With B3LYP, we obtain for cubic SrTiO3 (#221) a highest phonon at Γ with LO-TO splitting of 759 cm⁻¹.
Experimentally, TiOCl (Pmmn) has a = 3.786, c = 8.045 Å (orthorhombic undistorted, diffraction, on the paper's own axes). With MS2, we obtain for TiOCl (#59) a lattice constant a of 3.393 Å, a lattice constant b of 3.776 Å and a lattice constant c of 8.485 Å.
Calculations on VCl3 (#148) with revPBE+D3 yield a spin moment of V of 1.69 μB.
In the lab, BaSO4 (Pnma) shows a shear modulus of 23.8 GPa (barite), a Young's modulus of 57.8 GPa (barite, polycrystal, natural massive barite) and a Poisson's ratio of 0.32 (barite, isotropic polycrystalline average). With optB86b-vdW, we obtain for baryte (BaSO4) an isotropic shear modulus of 20.9 GPa, an isotropic Young's modulus of 56.2 GPa, an isotropic Poisson's ratio of 0.342, an elastic constant C11 of 97.9 GPa, an elastic constant C12 of 53.9 GPa and an elastic constant C13 of 34.9 GPa.
Measurements on V2O3 (R-3c) find a bulk modulus of 165.79 GPa (α-Al2O3 type (trigonal), single crystal, 273 K, isothermal, Hill average, ultrasonic pulse). Calculations on rhombohedral V2O3 with vdW-DF2 yield a bulk modulus of 190 GPa.
In the lab, PbS (Fm-3m) shows a band gap of 0.41 eV (cubic, 298 K). With PBE0, we obtain for B1 PbS (on the r2SCAN+rVV10 structure) a computed band gap of 1.31 eV.
In experiments on Tl6SeI4 (P4/mnc), the formation enthalpy is -609.7 kJ/mol (298 K, EMF). With r2SCAN+rVV10, we obtain for Tl6SeI4 (#128) a formation energy of -0.66 eV/atom.
Calculations on chalcopyrite CuGaS2 with vdW-DF-cx yield an elastic constant C33 of 114 GPa, an elastic constant C44 of 49.5 GPa and an elastic constant C66 of 50.0 GPa.